| crystal | space group | system | method | volume [Å³/atom] | measured |
|---|---|---|---|---|---|
| RbPtO<sub>6</sub>I | P312 | (11-20) biaxial strain, ε = +0.8% | PET-OMat-S (machine-learned potential) | 17.4 | - |
| zinc-blende ZnSe | F-43m | +4.5% uniaxial strain along [110] | PET-OMat-S+D3(BJ) (machine-learned potential) | 23.0 | unstrained ZnSe (F-43m): volume = 22.76 Å³/atom (diffraction) |
| In<sub>4</sub>NAs<sub>2</sub>P | P3m1 | - | SCAN+rVV10 | 24.0 | - |
| Mg<sub>2</sub>CdZnTe<sub>4</sub> | Pmm2 | - | PET-MAD-S 1.6 (machine-learned potential) | 32.6 | - |